Simulation summary

[PBEsol] Li2AgSn (F-43m), pressurized to 5 GPa: unit-cell parameter a = 6.327 angstrom, density = 6.305 g/cc, average nearest-neighbor distance = 2.740 angstrom, minimum first-shell distance around Ag = 2.740 angstrom, distance from Ag to its farthest first-shell neighbor = 2.740 angstrom, volume strain εV = -7.320 % [experimental value: Li2AgSn (F-43m) at ambient pressure: a = 6.552 Å (Li2EX series)]
[vdW-DF-cx] α-quartz SiO2 (P3221), +1.2% biaxial strain in the (10-10) plane: strain energy = 1.147 meV atom⁻¹, average in-plane normal stress (+ tensile, − compressive) = 1.398 GPa
[PBE] In3GaO6 (R3): formation enthalpy = -1.6 eV per atom
[r2SCAN] YScIn2N4 (Pm), biaxially strained by +3% in the (001) plane: unit-cell parameter a = 5.903 angstrom, cell length b = 3.439 angstrom, cell parameter along the c axis = 10.76 angstrom, density = 6.476 g/cc, average nearest-neighbor distance = 2.346 angstrom, minimum first-shell distance around In = 2.324 angstrom
[r2SCAN] ordered Nb0.5Ta0.5TiSi2 (Pmm2): unit-cell parameter a = 3.553 angstrom, cell length b = 7.527 angstrom, cell parameter along the c axis = 4.525 angstrom, density = 6.612 g/cc, average nearest-neighbor distance = 2.594 angstrom
[PBEsol] Cd3Hg3S4Se2 (Cm): formation enthalpy = -0.4 eV per atom
[PBEsol] Zn6S5Se (P3m1), biaxially strained by -1.5% in the (0001) plane: average volume per atom = 19 A^3/atom
[PBE] Li4AgF5 (R-3m), +1% biaxial strain in the (0001) plane: unit-cell parameter a = 2.958 angstrom, cell parameter along the c axis = 38.57 angstrom, density = 3.930 g/cc, average nearest-neighbor distance = 2.098 angstrom, minimum first-shell distance around Ag = 2.508 angstrom, distance from Ag to its farthest first-shell neighbor = 2.508 angstrom
[r²SCAN+D3(BJ)] BeZnS2 (P3m1) (remark: without LO-TO splitting): highest phonon wavenumber at q = 0 (without LO–TO splitting) = 573 cm-1
[LDA] Ti3SiO4 (Imm2) (remark: doubtful: it includes the strain energy of another functional's geometry): formation enthalpy = -2.6 eV per atom
[GW (G0W0 from PBE)] SnO2 (P42/nmc): calculated minimum direct energy gap = 1.530 eV [experimental value: SnO2 (rutile, P42/mnm): band gap 3.5 eV]
[PET-OMAD-S (machine-learned potential)] ordered In0.5Ga0.5N (P3m1), biaxially strained by +1.5% in the (0001) plane (remark: without LO-TO splitting): highest phonon wavenumber at q = 0 (without LO–TO splitting) = 623 cm-1
[r²SCAN+SOC] NbW3S8 (Cmcm) (remark: doubtful: it includes the strain energy of another functional's geometry): formation enthalpy = -1.0 eV per atom
[PBEsol] LiMn2O4 (Imma) (remark: not the ground state): electronic density of states near the Fermi level (within about 0.4 eV) = 0.444 states/eV per atom, spin polarization near the Fermi level = 48.38 %, largest on-site spin moment = 2.782 μB
[GW (G0W0 from PBE)] rock-salt SrO (Fm-3m): calculated minimum direct energy gap = 5.061 eV [experimental value: smallest direct gap 5.79 eV (NaCl structure, 2 K, at X)]
[mBJ] GeSi2O6 (C2), uniaxial [001] strain of +2%, laterally clamped: calculated minimum direct energy gap = 7.316 eV